Simulation summary

crystal & symmetry & system & functional & remark & computed band-gap energy [eV] & experiment \\
\hline
GeCo & Pm$\bar{3}$m & (111)-layered antiferromagnetic order & PBEsol & - & 0.0 & GeCo (P213): band gap = 0 eV (metallic, no gap) \\
ordered Cd$_{0.25}$Zn$_{0.75}$S$_{0.5}$Te$_{0.5}$ & Cmm2 & -2% (010) biaxial strain & PBE & - & 0.6 & - \\
BeZnSe$_{2}$ & P3m1 & - & PBEsol & - & 2.2 & - \\
Cs$_{2}$Zn$_{3}$ZrF$_{12}$ & R$\bar{3}$m & +1.2% (0001) biaxial strain & HSE06 & - & 6.0 & - \\
ordered Sn$_{0.25}$Ge$_{0.5}$Si$_{0.25}$O$_{2}$ & P2/m & -0.5% (001) biaxial strain & PBE+D3(BJ) & - & 1.7 & - \\
manganese sulfide (MnS) & Cmc2$_{1}$ & +1.5% strain along the [100] axis, no transverse cell relaxation & LDA & - & 0.9 & - \\
ordered TaGa$_{0.5}$Al$_{0.5}$ & Pmmm & -1.5% (001) biaxial strain & LDA & - & 0.0 & - \\
MoTe$_{4}$Br & P$\bar{1}$ & at 2 GPa & PBE0@PBE & - & 1.7 & - \\
SrNbAsS$_{6}$ & P312 & - & r2SCAN & - & 0.0 & - \\
Cs$_{2}$CdPbBr$_{6}$ & P4/mmm & +1.5% (100) biaxial strain & GLLB-SC & - & 1.5 & - \\
TlCu$_{2}$TaS$_{4}$ & Ama2 & +2.4% (001) biaxial strain & PBE & - & 1.8 & - \\
Pb2Sn2S2TeSe & Pmm2 & - & LDA & - & 0.0 & - \\
Sb$_{3}$InSe$_{2}$Te$_{4}$ & - & 2D sheet, uniaxially strained in-plane by +0.75%, normal to a shortest lattice vector & LDA & - & 0.4 & - \\
SiO2 & C2/c & -0.8% uniaxial strain along [001] & r2SCAN & - & 6.3 & unstrained SiO2 (amorphous): band gap = 8.9 eV (approximate) \\
LaRh3Ga2 & P6/mmm & +2% biaxial strain in the (0001) plane, other dimensions held & PBEsol & - & 0.0 & - \\
spinel Y2CdS4 & Fd-3m & +1% biaxial strain in the (001) plane, other dimensions held & HSE06@PBE & - & 2.1 & - \\
Ge$_{3}$HfTi$_{2}$O$_{9}$ & P4mm & - & LDA & - & 1.5 & - \\
TaNbMoP$_{3}$ & Amm2 & +2% [100] uniaxial strain & r2SCAN & - & 0.0 & - \\
Janus SnSSe & P3m1 & +1% biaxial strain parallel to (0001), zero out-of-plane strain & PW91 & - & 0.7 & SnSSe (alloy, P-3m1): band gap = 1.59 eV (nanostructure, diffuse reflectance) \\
Ti2Mo2SeTe7 & P3m1 & - & rSCAN & - & 0.0 & - \\
tungsten triselenide (WSe$_{3}$) & Pm$\bar{3}$m & - & TPSS & - & 0.0 & - \\
ordered Hg$_{0.8}$Mg$_{0.2}$Te & Imm2 & - & LDA & - & 0.0 & - \\
Hf$_{2}$ZrSe$_{3}$Te$_{3}$ & P3m1 & +0.5% (0001) biaxial strain & PBE+D3(BJ) & - & 0.0 & - \\
WTiO$_{4}$ & P2$_{1}$/c & -2% [100] uniaxial strain & PBE & - & 0.0 & - \\
ordered MgS$_{0.25}$Se$_{0.75}$ & Pm & -1.2% [001] uniaxial strain & HSE06@PBE & - & 3.7 & - \\
Li2AuP & P63/mmc & - & PBEsol & - & 0.0 & - \\
Mg2AsI & R3m & - & r2SCAN & - & 1.2 & - \\
LaBiCuS$_{4}$ & I4mm & at 15 GPa & PBE & - & 0.0 & - \\
indium monotelluride (InTe) & P$\bar{6}$m2 & in the unit cell of InSe & HSE06@PBE & - & 0.5 & unstrained InTe (I4/mcm): band gap = 0.22 eV (polycrystal, optical absorption) \\
Fe2Mo & P63/mmc & +1% biaxial strain in the (10-10) plane & PBEsol & doubtful & 0.0 & - \\
PbO & - & sheet & HSE06 & - & 3.3 & - \\
CuBiF$_{4}$ & Cmmm & at 12 GPa & revTPSS & - & 0.0 & - \\